vdW-DF2 gives AgPd(IO<sub>3</sub>)<sub>3</sub> (P-1) a cell volume per atom of 17.3 Å³/atom. Experiment gives AgPd(IO3)3 (P-1) a volume of 15.61 Å³/atom (173 K, diffraction).